{"formula": "CaPt5", "sg": "P6/mmm", "xc": "PET-OMAD-S (machine-learned potential)", "V/N [A^3/atom]": 17.8}
{"formula": "PbFCl-type LaSF", "case": "under biaxial strain of +1.5% in the (001) plane", "experiment": "unstrained LaSF (P4/nmm): volume 18.96 Å³/atom (diffraction)", "xc": "DFT (LDA)", "V/N [A^3/atom]": 18.4}
{"formula": "hexagonal InN", "case": "P = 3 GPa", "experiment": "InN (P63mc) at ambient pressure: volume 15.39 Å³/atom (diffraction)", "xc": "AM05", "V/N [A^3/atom]": 15.2}
{"formula": "face-centered cubic Zr", "experiment": "Zr (Im-3m): volume 23.72 Å³/atom (diffraction)", "xc": "PET-OMAD-S (machine-learned potential)", "V/N [A^3/atom]": 22.2}
{"formula": "LuNi2 Laves phase", "experiment": "volume 14.81 Å³/atom (diffraction)", "xc": "DFT (LDA)", "V/N [A^3/atom]": 13.5}
{"formula": "rock-salt SrS", "sg": "Fm-3m", "experiment": "volume 27.14 Å³/atom (diffraction)", "xc": "PET-OMAD-S+D3(BJ) (machine-learned potential)", "V/N [A^3/atom]": 25.6}
{"formula": "LiAuSn", "sg": "P63/mmc", "experiment": "volume 19.01 Å³/atom (diffraction)", "xc": "r²SCAN+rVV10", "V/N [A^3/atom]": 19.1}
{"formula": "2H delafossite CuInO2", "experiment": "CuInO2 (R-3m): volume 13.60 Å³/atom (diffraction)", "xc": "PET-MAD-S 1.6 (machine-learned potential)", "V/N [A^3/atom]": 13.6}
{"formula": "ScAlAs2", "sg": "P3m1", "xc": "DFT (LDA)", "V/N [A^3/atom]": 24.7}
{"formula": "B2AlP2As", "sg": "P3m1", "xc": "DFT-PBE", "V/N [A^3/atom]": 14.9}
{"formula": "half-Heusler LiMgAs", "xc": "PET-OMAD-S (machine-learned potential)", "V/N [A^3/atom]": 19.4}
{"formula": "wurtzite SiC", "case": "under biaxial strain of +1.5% in the (10-10) plane", "experiment": "unstrained SiC (P63mc): volume 10.34 Å³/atom (diffraction)", "xc": "GFN1-xTB (tight binding)", "V/N [A^3/atom]": 11.6}
{"formula": "zinc blende AlAs", "sg": "F-43m", "case": "under biaxial strain of -0.8% in the (110) plane", "experiment": "unstrained AlAs (F-43m): volume 22.67 Å³/atom (diffraction)", "xc": "PET-OMat-S (machine-learned potential)", "V/N [A^3/atom]": 23.3}
{"formula": "wurtzite GaN", "sg": "P63mc", "case": "under biaxial strain of -2% in the (0001) plane", "experiment": "unstrained GaN (P63mc): volume 11.52 Å³/atom (diffraction)", "xc": "DFT-PBEsol", "V/N [A^3/atom]": 11.0}
{"formula": "WMoN2", "sg": "P3m1", "xc": "DFT (r2SCAN)", "V/N [A^3/atom]": 11.7}
{"formula": "Nb2CN", "sg": "P4/mmm", "xc": "PET-OMat-S (machine-learned potential)", "V/N [A^3/atom]": 11.2}
{"formula": "Al2SbP", "sg": "P3m1", "xc": "DFT-PBEsol", "V/N [A^3/atom]": 24.6}
{"formula": "ScAl2Rh", "sg": "P4/mmm", "xc": "DFT-PBEsol", "V/N [A^3/atom]": 15.8}
{"formula": "GaAl2As2Sb", "sg": "I-4m2", "xc": "DFT (LDA)", "V/N [A^3/atom]": 24.3}
{"formula": "Ni3Sn2P2", "sg": "R-3m", "xc": "DFT-PBEsol", "V/N [A^3/atom]": 15.1}
{"formula": "InAlO3", "sg": "R3m", "case": "under biaxial strain of -0.5% in the (0001) plane", "xc": "PET-OMAD-S+D3(BJ) (machine-learned potential)", "V/N [A^3/atom]": 10.7}
{"formula": "SrHgO2", "sg": "R-3m", "case": "under biaxial strain of -0.75% in the (0001) plane", "experiment": "unstrained SrHgO2 (P3221): volume 20.14 Å³/atom (diffraction)", "xc": "DFT (r2SCAN)", "V/N [A^3/atom]": 20.2}
{"formula": "α-GeTe", "sg": "R3m", "case": "P = 0.5 GPa", "experiment": "GeTe (Fm-3m) at ambient pressure: volume 27.27 Å³/atom (diffraction)", "xc": "DFT-PBEsol", "V/N [A^3/atom]": 25.9}
{"formula": "NbAlC2", "sg": "P3m1", "xc": "DFT-PBEsol", "remark": "doubtful: the cell's symmetry or starting geometry may have kept it from a lower structure", "V/N [A^3/atom]": 12.2}